Computed values

DFT (PBEsol) run on La2GeS5 [Pbam, No. 55] finished: mean atomic volume = 21 Å³/atom; vs experiment: La2GeS5 (P21/c): volume 23.47 Å³/atom (diffraction)